Calculated properties

Task: estimate the r2SCAN meta-GGA result for U3O8 (Cmmm, #65) (+2.25% equibiaxial strain in (010)).
Answer: volume 16 Å³/atom
Measurements on unstrained U3O8 (C222) find a volume of 15.08 Å³/atom (diffraction).

Q: What does r2SCAN meta-GGA give for Ga2BN3 (Imm2, #44) (P = 5 GPa)?
A: The volume is 9 Å³/atom.

Task: estimate the r2SCAN meta-GGA result for Au6In2Ge (C2/m, #12).
Answer: volume 19 Å³/atom

Task: estimate the DFT (PBEsol) result for wurtzite HgS.
Answer: volume 25 Å³/atom
When HgS (F-43m) is measured, the volume is 25.05 Å³/atom (diffraction).

Q: What does MACE-MPA-0 (machine-learned potential) give for Sc6AlGaO2 (Fmmm)?
A: The volume is 17 Å³/atom.

Task: estimate the DFT (PBEsol) result for Mg2In3MnS8 (R-3m, #166) (P = 1.5 GPa).
Answer: volume 21 Å³/atom

Q: What does DFT (PBEsol) give for Fe4IrIn5 (P4/mmm, #123)?
A: The volume is 16 Å³/atom.

Task: estimate the HSE06 hybrid DFT result for Ba5Hg (C2/m, #12).
Answer: volume 56 Å³/atom